Calculations on the (110) surface plane of Pt1 Si1 (space group Pnma) (outer planes as cut: Si/Si/Pt2/Si at depths of 0.0/0.4/1.0/1.5 Å, axes: 5.7 × 3.6 × 6.0 Å) with r2SCAN+rVV10//rev-vdW-DF2 (remark: not checked against measurements) yield a vacuum work function of 4.83 eV. As measured, Pt1 Si1 (Pnma) has a work function of 5.4 eV (approximate mid-value of reported values). With r2SCAN+rVV10, we obtain for Mo(110) with a top layer of composition Mo0.75Al0.25 (remark: the added element's arrangement is assumed) a vacuum work function of 4.62 eV. Calculations on pseudomorphic 2 ML Cu/Ru(0001) with PBEsol (remark: the added element's arrangement is assumed) yield a vacuum work function of 4.61 eV. Calculations on the (100) surface plane of Co1 Si2 (space group Fm-3m) (outer planes as cut: Si2/Co/Si2/Co at depths of 0.0/1.3/2.7/4.0 Å) with rev-vdW-DF2 (remark: not checked against measurements) yield a vacuum work function of 4.94 eV. Experiment gives Co1 Si2 (Fm-3m) a work function of 4.4 eV (approximate mid-value of reported values). Calculations on cleavage through a sheet of Cd on Cu sites in the (111) plane of Cu (space group Fm-3m) (Cd coverage 4.52 atoms nm⁻² or 1 per 4 primitive 1×1 cells, no net cell charge, cleavage through a 2.06 Å interlayer gap, Cd on the relaxed free surface after separation) with r²SCAN yield a vacuum work function (of the face with Cd) of 4.43 eV. Calculations on the (112) surface plane of Al3 V1 (space group I4/mmm) (axes: 3.8 × 3.8 × 8.3 Å) with r2SCAN+rVV10//rev-vdW-DF2 (remark: not checked against measurements) yield a vacuum work function of 4.55 eV. Calculations on the (102) surface of MoSi2 (space group I4/mmm) (outer planes as cut: Mo/Si/Si/Mo at depths of 0.0/0.4/0.8/1.2 Å, axes: 3.2 × 3.2 × 7.9 Å) with r2SCAN+rVV10//rev-vdW-DF2 (remark: not checked against measurements) yield a vacuum work function of 4.09 eV. In experiments on MoSi2 (I4/mmm), the work function is 4.73 eV. With r²SCAN, we obtain for the (310) surface plane of Al (space group Fm-3m) (15.8 Å thick slab, stepped cut, 6.31 × 7.98 Å surface cell) a vacuum work function of 4.27 eV. When Al (Fm-3m) is measured, the work function is 4.3 eV (approximate value). With r2SCAN+rVV10//rev-vdW-DF2, we obtain for the (101) surface of IrSi (space group Pnma) (outer planes as cut: Si/Si/Ir2/Ir at depths of 0.0/0.5/0.7/2.4 Å, axes: 5.6 × 3.3 × 6.3 Å) (remark: not checked against measurements) a vacuum work function of 5.20 eV. In experiments on IrSi (Pnma), the work function is 5.08 eV (photoemission in UHV). Calculations on the (210) surface plane of Si1 Ti1 (space group Pnma) (outer planes as cut: Ti2/Si2/Si2/Ti2 at depths of 0.0/0.1/1.8/1.9 Å, axes: 6.5 × 3.6 × 5.0 Å) with rev-vdW-DF2 (remark: not checked against measurements) yield a vacuum work function of 4.07 eV. Calculations on the (100) surface plane of Rh1 Si1 (space group Pnma) (outer planes as cut: Si/Si/Rh/Rh at depths of 0.0/0.7/1.7/1.8 Å, axes: 5.6 × 3.1 × 6.4 Å) with rev-vdW-DF2 (remark: not checked against measurements) yield a vacuum work function of 5.04 eV. With RPBE//rev-vdW-DF2, we obtain for the (110) surface plane of Al1 Ir1 (space group Pm-3m) (remark: not checked against measurements) a vacuum work function of 4.87 eV. With r2SCAN+rVV10, we obtain for Ag(111) under 3% of biaxial compression a vacuum work function of 4.52 eV. Calculations on the (301) surface plane of N1 Ti1 (space group Fm-3m) (vicinal to (100), no surface reconstruction) with LDA on rescaled PBEsol geometries (remark: not checked against measurements) yield a vacuum work function of 3.30 eV. Measurements on N1 Ti1 (Fm-3m) find a work function of 4.7 eV. With optB88-vdW//rev-vdW-DF2, we obtain for the (110) surface plane of Al1 Pd1 (space group P2<sub>1</sub>3) (outer planes as cut: Al/AlPd/Pd/Pd at depths of 0.0/0.7/1.4/1.7 Å) (remark: not checked against measurements) a vacuum work function of 4.72 eV. With r2SCAN+rVV10//rev-vdW-DF2, we obtain for the (11-21) surface plane of Al3 Ni2 (space group P-3m1) (outer planes as cut: Al/Ni/Al/Al at depths of 0.0/0.3/0.7/1.2 Å, axes: 4.0 × 4.0 × 4.9 Å) (remark: not checked against measurements) a vacuum work function of 4.46 eV.